| Compound | Symmetry | Method | Formation energy [eV per atom] | lab value |
|---|---|---|---|---|
| stannite Cu2CdSiTe4 | I-42m | r²SCAN | -0.23 | - |
| SiO2 | C2/m | r²SCAN+rVV10 | -3.02 | SiO2 (alpha, P3121): formation enthalpy = -910.94 kJ/mol (298 K) |
| In2Ge3SiS2 | P3m1 | r²SCAN+rVV10 | -0.33 | - |
| LiNi4O5 | I4/m | r²SCAN | -1.30 | - |
| CaTm5MgS8 | P4_2/mmc | r²SCAN | -2.25 | - |
| Co3Pt | I4/mmm | r²SCAN | -0.07 | - |
| beta-ReO2 | - | r²SCAN+rVV10 | -1.69 | formation enthalpy = -445.2 kJ/mol (at 298 K, by a solid-electrolyte electrochemical cell) |
| NiPd3O8 | P4_332 | r²SCAN | -0.53 | - |
| Cs4BiSb3 | P2_1 | r²SCAN | -0.60 | - |
| Sc2Zr2GeO6(BO3)2 | C2 | r²SCAN | -3.11 | - |
| Al2GeO5 | C2/c | HSE | -2.59 | - |
| Mn4Al3Si5 | P4mm | r²SCAN | -0.27 | - |
| antiperovskite Ca3SnO | Pm-3m | r²SCAN | -1.81 | - |
| ZnBeVBO6 | C2 | r²SCAN | -2.34 | - |
| BiSe | I4/mmm | rev-vdW-DF2 | -0.22 | BiSe (P-3m1): formation enthalpy = -48.1 kJ/mol (298.15 K, direct synthesis calorimetry) |
| AgIn | Cmcm | r²SCAN+rVV10 | -0.02 | - |
| TiVO4 | Cmmm | r²SCAN | -2.94 | - |
| InAlF6 | P312 | r²SCAN | -3.32 | - |
| ZnIn2HfN4 | Pmn21 | r²SCAN+rVV10 | -0.63 | - |
| Cu6In5AlO12 | P-31m | r²SCAN+U | -1.55 | - |
| AlVTe2O8 | P2_1/c | r²SCAN+D4 | -2.01 | - |
| Sn2GeO6 | P4_2/mnm | r²SCAN | -1.82 | - |
| Lu2Sc3O7 | C2/m | r²SCAN | -3.72 | - |
| LiHf3AlC4 | R3m | r²SCAN | -0.71 | - |